Calculated properties

PET-OMat-S (machine-learned potential) predicts that PbSnSSe (Pmm2) (-1.5% biaxial strain in the (001) plane) (remark: without LO-TO splitting) has a highest Γ-point phonon frequency of 164 cm-1. PET-OMat-S (machine-learned potential) predicts that CaO (at 3 GPa) (remark: without LO-TO splitting) has a highest Γ-point phonon frequency of 273 cm-1. Experimentally, CaO (Fm-3m) at ambient pressure has a highest zone-centre phonon of 311 cm⁻¹. LDA predicts that Mg4SSe2Te (Amm2, #38) (remark: without LO-TO splitting) has a highest Γ-point phonon frequency of 325 cm-1. PET-OMat-S (machine-learned potential) gives Au3Co3O8 (R32, #155) (remark: without LO-TO splitting) a highest Γ-point phonon frequency of 620 cm-1. SevenNet-l3i5 (machine-learned potential) predicts that GaSrLiP2 (I-4m2, #119) (+2% uniaxial strain along [110], other dimensions held) (remark: without LO-TO splitting) has a highest Γ-point phonon frequency of 409 cm-1. rigid-ion Morse (force field) gives Sn2ZnMg3O8 (R-3m, #166) (remark: without LO-TO splitting) a highest Γ-point phonon frequency of 833 cm-1. MACE-MPA-0 (machine-learned potential) gives Ga2CdO4 (I-4, #82) (remark: without LO-TO splitting) a highest Γ-point phonon frequency of 678 cm-1. Stillinger-Weber (force field) gives Hg6SeS2Te3 (P31m) (remark: without LO-TO splitting) a highest Γ-point phonon frequency of 325 cm-1. SevenNet-0 (machine-learned potential) predicts that AlIn3O6 (R3, #146) (remark: without LO-TO splitting) has a highest Γ-point phonon frequency of 597 cm-1. PET-OMat-S (machine-learned potential) gives Ti7ZrN4 (Cm, #8) (remark: without LO-TO splitting) a highest Γ-point phonon frequency of 627 cm-1. RPBE gives a sheet of GaS (+1% uniaxial strain in its plane, at right angles to a shortest lattice vector, other dimensions held) (remark: without LO-TO splitting) a highest Γ-point phonon frequency of 344 cm-1. PET-OMAD-S (machine-learned potential) gives Al2NaKTe4 (I422, #97) (-3% uniaxial strain along [001]) (remark: without LO-TO splitting) a highest Γ-point phonon frequency of 340 cm-1. SevenNet-l3i5 (machine-learned potential) gives TaScSiGe (Pmc21, #26) (remark: without LO-TO splitting) a highest Γ-point phonon frequency of 381 cm-1. SevenNet-0 (machine-learned potential) predicts that Sr2NbSnO6 (P4/mmm) (remark: without LO-TO splitting) has a highest Γ-point phonon frequency of 617 cm-1. PBEsol predicts that HfCu3NaSe4 (P-43m, #215) (remark: without LO-TO splitting) has a highest Γ-point phonon frequency of 296 cm-1. PBEsol gives SnSiC2 (R3m, #160) (remark: without LO-TO splitting) a highest Γ-point phonon frequency of 806 cm-1. EAM (force field) predicts that B11 AgTi (+0.75% uniaxial strain along [100]) (remark: without LO-TO splitting) has a highest Γ-point phonon frequency of 258 cm-1. PBEsol predicts that ZnMg3O4 (Pm-3m, #221) (remark: without LO-TO splitting) has a highest Γ-point phonon frequency of 517 cm-1. PET-MAD-S 1.6 (machine-learned potential) gives Ta2NbW2C5 (R-3m) (remark: without LO-TO splitting) a highest Γ-point phonon frequency of 657 cm-1. SevenNet-l3i5 (machine-learned potential) predicts that Na2Ge2Cl3Br3 (P-4m2, #115) (remark: without LO-TO splitting) has a highest Γ-point phonon frequency of 184 cm-1. MACE-MPA-0+D3(BJ) (machine-learned potential) predicts that TiHgK2Te4 (I-42m, #121) (-4.5% biaxial strain in the (001) plane, other dimensions held) (remark: without LO-TO splitting) has a highest Γ-point phonon frequency of 254 cm-1. PBEsol predicts that Sn3Ge3Si2 (Pmm2) (remark: without LO-TO splitting) has a highest Γ-point phonon frequency of 348 cm-1. LDA predicts that CdCl2-type NiCl2 (-2% biaxial strain in the (0001) plane) (remark: without LO-TO splitting) has a highest Γ-point phonon frequency of 286 cm-1. SevenNet-l3i5 (machine-learned potential) predicts that Al2CuCo (P4/mmm, #123) (at 2 GPa) (remark: doubtful: it relaxed to a cell whose proportions differ from the given one's by over 8%; without LO-TO splitting) has a highest Γ-point phonon frequency of 329 cm-1.